Computed values

Formula & Space group & Method & Volume [Å^3/atom] & experiment \\
\hline
CaMgSi2P4 & No. 82 & PET-OMat-S (machine-learned potential) & 21.5 & - \\
Sr5CaZn6 & No. 65 & r²SCAN+SOC & 28.5 & - \\
Sc4Ta2B3C & No. 1 & hybrid DFT (HSE06) & 15.8 & - \\
Zn3CdSe4 & No. 38 & Stillinger-Weber (force field) & 26.4 & - \\
FeCo3Ge & Cmcm & SevenNet-l3i5 (machine-learned potential) & 11.5 & - \\
Pd3PtIn4 & No. 229 & DFT (r2SCAN) & 17.5 & - \\
Ti2Cr & No. 139 & PET-OMat-S (machine-learned potential) & 15.2 & - \\
Cd3ZnTe4 & No. 121 & vdW-DF-cx & 33.4 & - \\
ScPtIn2 & No. 63 & PET-MAD-S 1.6 (machine-learned potential) & 20.7 & - \\
PdZrSb2 & No. 129 & DFT (PBEsol) & 20.6 & - \\
Y2TaNbO8 & No. 3 & DFT (PBEsol) & 12.1 & - \\
BaSrO2 & No. 187 & rigid-ion Morse (force field) & 18.9 & - \\
NaLiMgTe2 & No. 8 & DFT (r2SCAN) & 28.2 & - \\
Mg6Bi2N & Fm-3m & hybrid DFT (HSE06) & 20.4 & - \\
NaCl-type InAs & - & r²SCAN+SOC & 22.9 & InAs (F-43m): volume = 27.79 Å³/atom (diffraction) \\
Ir5Pt & No. 123 & PET-OMAD-S (machine-learned potential) & 14.2 & - \\
CdZn2S3 & P31m & DFT (PBEsol) & 20.9 & - \\
Pb2TaRuO6 & No. 148 & DFT (r2SCAN) & 12.8 & - \\
Co2SiGe3 & Pn-3m & SOGGA11 & 14.9 & - \\
In2AlGa3N2As4 & No. 1 & DFT (PBEsol) & 19.7 & - \\
KBaMo6Te6 & No. 174 & r²SCAN-L & 26.7 & - \\
PdPtSi & No. 129 & SOGGA & 14.6 & - \\
Zn2Hg2SeTe2S & No. 1 & SevenNet-l3i5+D3(BJ) (machine-learned potential) & 27.5 & - \\
Ba2CdAsP & No. 46 & DFT (PBEsol) & 30.8 & - \\
IrCo4Ag3 & No. 156 & DFT (PBEsol) & 13.3 & - \\
YAgS2 & No. 12 & DFT (r2SCAN) & 23.4 & - \\
Ru5Rh & No. 8 & DFT (PBEsol) & 13.3 & - \\
CuAg3Sb4S8 & No. 6 & DFT (PBEsol) & 21.9 & - \\
In3GaAl2N3AsP2 & No. 1 & DFT (PBEsol) & 17.6 & - \\
ScNbSi & No. 129 & PET-OMat-S (machine-learned potential) & 18.6 & - \\
Rb2CdO2 & No. 60 & SevenNet-0 (machine-learned potential) & 22.4 & - \\
SrHfPt & No. 129 & DFT (PBEsol) & 26.4 & - \\